We ran r2SCAN meta-GGA on β-TeO₃ and found that its mean κ_lat (T = 300 K) is 60.39 W/(m K), its lattice thermal conductivity perpendicular to the c axis at 300 K is 51.39 W/(m K), its c-axis phonon thermal conductivity κph at T = 300 K is 78.39 W/(m K) and its κl,avg (300 K, no isotope scattering) is 62.72 W/(m K).
We ran DFT (PBEsol) on zinc-blende InP and found that its mean κ_lat (T = 300 K) is 66.64 W/(m K) and its κl,avg (300 K, no isotope scattering) is 67.37 W/(m K). When it is measured, the thermal conductivity is 68 W/(m K) (300 K, handbook value).
We ran PET-MAD-S 1.6 (machine-learned potential) on tetragonal ordered Hf₀.₅Zr₀.₅O₂ (#119) (-0.75% equibiaxial strain in (001)) and found that its mean κ_lat (T = 300 K) is 7.169 W/(m K), its lattice thermal conductivity perpendicular to the c axis at 300 K is 9.139 W/(m K), its c-axis phonon thermal conductivity κph at T = 300 K is 3.228 W/(m K) and its κl,avg (300 K, no isotope scattering) is 7.196 W/(m K).
We ran PET-MAD-S 1.6 (machine-learned potential) on hexagonal MoN₂ (#187) (at 2.5 GPa) and found that its mean κ_lat (T = 300 K) is 205.1 W/(m K), its lattice thermal conductivity perpendicular to the c axis at 300 K is 200.1 W/(m K), its c-axis phonon thermal conductivity κph at T = 300 K is 215.2 W/(m K) and its κl,avg (300 K, no isotope scattering) is 281.6 W/(m K).
When AgGa2BiSe2 (I-4m2) is calculated with DFT (PBEsol) (remark: metallic, and in good metals electrons carry most of the heat; the lattice part leaves out scattering by electrons, so may be too high), the mean κ_lat (T = 300 K) is 1.662 W/(m K), the lattice thermal conductivity perpendicular to the c axis at 300 K is 1.923 W/(m K) and the κl,avg (300 K, no isotope scattering) is 1.669 W/(m K).
We ran r2SCAN meta-GGA on cubic NaBaAs (#216) and found that its mean κ_lat (T = 300 K) is 1.710 W/(m K) and its κl,avg (300 K, no isotope scattering) is 1.713 W/(m K).
When delafossite AgAlO₂ (#166) is calculated with PET-OMat-S (machine-learned potential), the mean κ_lat (T = 300 K) is 34.90 W/(m K), the lattice thermal conductivity perpendicular to the c axis at 300 K is 36.38 W/(m K), the c-axis phonon thermal conductivity κph at T = 300 K is 31.93 W/(m K) and the κl,avg (300 K, no isotope scattering) is 35.35 W/(m K).
We ran DFT (PBEsol) on chalcopyrite AgAlS₂ (remark: doubtful) and found that its mean κ_lat (T = 300 K) is 1.248 W/(m K), its lattice thermal conductivity perpendicular to the c axis at 300 K is 1.280 W/(m K) and its κl,avg (300 K, no isotope scattering) is 1.253 W/(m K).
When trigonal RbNaZn₂P₂ (#164) is calculated with r2SCAN meta-GGA, the mean κ_lat (T = 300 K) is 3.594 W/(m K), the lattice thermal conductivity perpendicular to the c axis at 300 K is 4.857 W/(m K), the c-axis phonon thermal conductivity κph at T = 300 K is 1.069 W/(m K) and the κl,avg (300 K, no isotope scattering) is 3.711 W/(m K).
We ran PET-OMAD-S+D3(BJ) (machine-learned potential) on wurtzite ZnSe and found that its mean κ_lat (T = 300 K) is 17.98 W/(m K), its lattice thermal conductivity perpendicular to the c axis at 300 K is 17.45 W/(m K), its c-axis phonon thermal conductivity κph at T = 300 K is 19.04 W/(m K) and its κl,avg (300 K, no isotope scattering) is 18.85 W/(m K). In experiments on ZnSe (F-43m), the thermal conductivity is 19 W/(m K) (300 K) and the thermal conductivity is 19 W/(m K) (298 K).
When tetragonal Al₂BP₃ (#119) (+2.25% shear deformation between [001] and [110]) is calculated with PET-OMat-S (machine-learned potential), the mean κ_lat (T = 300 K) is 42.72 W/(m K), the lattice thermal conductivity perpendicular to the c axis at 300 K is 46.97 W/(m K) and the κl,avg (300 K, no isotope scattering) is 43.06 W/(m K).
We ran PET-MAD-S 1.6 (machine-learned potential) on orthorhombic B₃PAsSb (#44) (at 3 GPa) and found that its mean κ_lat (T = 300 K) is 201.7 W/(m K) and its κl,avg (300 K, no isotope scattering) is 241.6 W/(m K).
We ran r2SCAN meta-GGA on tetragonal KCsLi₂S₂ (#99) and found that its mean κ_lat (T = 300 K) is 2.164 W/(m K), its lattice thermal conductivity perpendicular to the c axis at 300 K is 2.760 W/(m K), its c-axis phonon thermal conductivity κph at T = 300 K is 0.972 W/(m K) and its κl,avg (300 K, no isotope scattering) is 2.175 W/(m K).
When rhombohedral ordered AlP₀.₅Sb₀.₅ (#160) (at 4 GPa) is calculated with PET-MAD-S 1.6+D3(BJ) (machine-learned potential), the mean κ_lat (T = 300 K) is 32.09 W/(m K), the lattice thermal conductivity perpendicular to the c axis at 300 K is 34.14 W/(m K), the c-axis phonon thermal conductivity κph at T = 300 K is 27.99 W/(m K) and the κl,avg (300 K, no isotope scattering) is 32.54 W/(m K).
We ran r2SCAN meta-GGA on trigonal LiLuSeTe (#156) and found that its mean κ_lat (T = 300 K) is 5.952 W/(m K), its lattice thermal conductivity perpendicular to the c axis at 300 K is 7.562 W/(m K), its c-axis phonon thermal conductivity κph at T = 300 K is 2.732 W/(m K) and its κl,avg (300 K, no isotope scattering) is 6.019 W/(m K).
We ran PET-MAD-S 1.6 (machine-learned potential) on MgCN2 (R-3m) and found that its mean κ_lat (T = 300 K) is 22.84 W/(m K), its lattice thermal conductivity perpendicular to the c axis at 300 K is 21.76 W/(m K), its c-axis phonon thermal conductivity κph at T = 300 K is 25.01 W/(m K) and its κl,avg (300 K, no isotope scattering) is 23.65 W/(m K).
When tetragonal ordered Hg₀.₅Zn₀.₅Se (#115) (at 1.5 GPa) is calculated with PET-MAD-S 1.6+D3(BJ) (machine-learned potential), the mean κ_lat (T = 300 K) is 1.361 W/(m K), the lattice thermal conductivity perpendicular to the c axis at 300 K is 1.603 W/(m K), the c-axis phonon thermal conductivity κph at T = 300 K is 0.879 W/(m K) and the κl,avg (300 K, no isotope scattering) is 1.371 W/(m K).
When beta-cristobalite SiO₂ (#122) (uniaxially strained by +1% along [110]) is calculated with PET-MAD-S 1.6+D3(BJ) (machine-learned potential), the mean κ_lat (T = 300 K) is 12.85 W/(m K), the lattice thermal conductivity perpendicular to the c axis at 300 K is 13.55 W/(m K), the c-axis phonon thermal conductivity κph at T = 300 K is 11.44 W/(m K) and the κl,avg (300 K, no isotope scattering) is 12.87 W/(m K). In experiments on unstrained SiO2 (amorphous, fused quartz glass), the thermal conductivity is 1.4 W/(m K). In experiments on unstrained SiO2 (low quartz, P3121), the thermal conductivity is 6 W/(m K) (single crystal, in the basal plane, 298 K). In experiments on unstrained SiO2 (α-quartz, P3121), the thermal conductivity is 10.4 W/(m K) (single crystal, along c, 300 K).
We ran r2SCAN meta-GGA on perovskite KZnF₃ and found that its mean κ_lat (T = 300 K) is 3.444 W/(m K) and its κl,avg (300 K, no isotope scattering) is 3.456 W/(m K). When it is measured, the thermal conductivity is 5.5 W/(m K) (295 K).
We ran r2SCAN meta-GGA on 2H-GaAs and found that its mean κ_lat (T = 300 K) is 39.26 W/(m K), its lattice thermal conductivity perpendicular to the c axis at 300 K is 39.07 W/(m K) and its κl,avg (300 K, no isotope scattering) is 40.19 W/(m K). When GaAs (F-43m) is measured, the thermal conductivity is 45 W/(m K) (300 K) and the thermal conductivity is 48 W/(m K).
When tetragonal In₂AlP₂As (#119) (at 1 GPa) is calculated with PET-OMAD-S (machine-learned potential), the mean κ_lat (T = 300 K) is 16.91 W/(m K), the lattice thermal conductivity perpendicular to the c axis at 300 K is 19.54 W/(m K) and the κl,avg (300 K, no isotope scattering) is 16.94 W/(m K).
We ran PET-MAD-S 1.6 (machine-learned potential) on zinc-blende MgSe (#216) (-0.75% equibiaxial strain in (110)) and found that its mean κ_lat (T = 300 K) is 24.78 W/(m K) and its κl,avg (300 K, no isotope scattering) is 27.45 W/(m K).
When wurtzite CdSe (#186) is calculated with DFT (PBEsol), the mean κ_lat (T = 300 K) is 7.902 W/(m K), the lattice thermal conductivity perpendicular to the c axis at 300 K is 7.693 W/(m K), the c-axis phonon thermal conductivity κph at T = 300 K is 8.320 W/(m K) and the κl,avg (300 K, no isotope scattering) is 8.116 W/(m K). Measurements on it find a thermal conductivity of 9 W/(m K) (295 K), a thermal conductivity of 6.2 W/(m K) (hexagonal, point group 6mm, single crystal, in the basal plane, 293 K) and a thermal conductivity of 6.9 W/(m K) (hexagonal, point group 6mm, single crystal, along c, 293 K).
When tetragonal CuInGeS₄ (#82) is calculated with PET-OMAD-S+D3(BJ) (machine-learned potential), the mean κ_lat (T = 300 K) is 5.995 W/(m K), the lattice thermal conductivity perpendicular to the c axis at 300 K is 5.284 W/(m K), the c-axis phonon thermal conductivity κph at T = 300 K is 7.416 W/(m K) and the κl,avg (300 K, no isotope scattering) is 6.057 W/(m K).
We ran PET-OMat-S (machine-learned potential) on rhombohedral MgZrN₂ (#166) (at 10 GPa) and found that its mean κ_lat (T = 300 K) is 22.79 W/(m K), its lattice thermal conductivity perpendicular to the c axis at 300 K is 25.06 W/(m K), its c-axis phonon thermal conductivity κph at T = 300 K is 18.24 W/(m K) and its κl,avg (300 K, no isotope scattering) is 23.91 W/(m K).
When α-BeO is calculated with DFT (PBEsol), the mean κ_lat (T = 300 K) is 359.7 W/(m K), the lattice thermal conductivity perpendicular to the c axis at 300 K is 360.4 W/(m K), the c-axis phonon thermal conductivity κph at T = 300 K is 358.4 W/(m K) and the κl,avg (300 K, no isotope scattering) is 367.0 W/(m K). Measurements on BeO (P63mc) find a thermal conductivity of 240 W/(m K) (99.5% pure ceramic), a thermal conductivity of 370 W/(m K) (bromellite, in the basal plane) and a thermal conductivity of 2.72 W/(cm K) (alpha, 300 K).
We ran DFT (PBEsol) on zinc-blende AlP (#216) and found that its mean κ_lat (T = 300 K) is 84.99 W/(m K) and its κl,avg (300 K, no isotope scattering) is 84.99 W/(m K). In the lab, AlP (F-43m) shows a thermal conductivity of 0.9 W/(cm K) (300 K).
We ran r2SCAN meta-GGA on Mg5Zn2O7 (I4/mmm) (at 10 GPa) and found that its mean κ_lat (T = 300 K) is 30.08 W/(m K), its lattice thermal conductivity perpendicular to the c axis at 300 K is 33.69 W/(m K) and its κl,avg (300 K, no isotope scattering) is 31.54 W/(m K).
When tetragonal Rb₂Na₂STe (#99) is calculated with r2SCAN meta-GGA, the mean κ_lat (T = 300 K) is 1.025 W/(m K), the lattice thermal conductivity perpendicular to the c axis at 300 K is 1.137 W/(m K), the c-axis phonon thermal conductivity κph at T = 300 K is 0.801 W/(m K) and the κl,avg (300 K, no isotope scattering) is 1.029 W/(m K).
We ran r2SCAN meta-GGA on trigonal MgZn₂SeTe₂ (#156) and found that its mean κ_lat (T = 300 K) is 6.566 W/(m K), its lattice thermal conductivity perpendicular to the c axis at 300 K is 6.658 W/(m K), its c-axis phonon thermal conductivity κph at T = 300 K is 6.381 W/(m K) and its κl,avg (300 K, no isotope scattering) is 6.783 W/(m K).
When trigonal SrMg₂N₂ (#164) is calculated with r2SCAN meta-GGA, the mean κ_lat (T = 300 K) is 11.81 W/(m K), the lattice thermal conductivity perpendicular to the c axis at 300 K is 13.28 W/(m K), the c-axis phonon thermal conductivity κph at T = 300 K is 8.863 W/(m K) and the κl,avg (300 K, no isotope scattering) is 12.01 W/(m K).
We ran PET-OMat-S (machine-learned potential) on anatase-type ZrO2 (I41/amd) (+1.2% biaxial strain in the (110) plane) and found that its mean κ_lat (T = 300 K) is 12.52 W/(m K), its lattice thermal conductivity perpendicular to the c axis at 300 K is 14.83 W/(m K), its c-axis phonon thermal conductivity κph at T = 300 K is 7.906 W/(m K) and its κl,avg (300 K, no isotope scattering) is 12.63 W/(m K). In experiments on unstrained ZrO2 (fluorite, Fm-3m), the thermal conductivity is 2.1 W/(m K). In experiments on unstrained ZrO2 (phase not stated), the thermal conductivity is 0.0195 W/(cm K), or 1.95 W/(m K) (ceramic, 298 K) and the thermal conductivity is 2 W/(m K) (273 to 1473 K).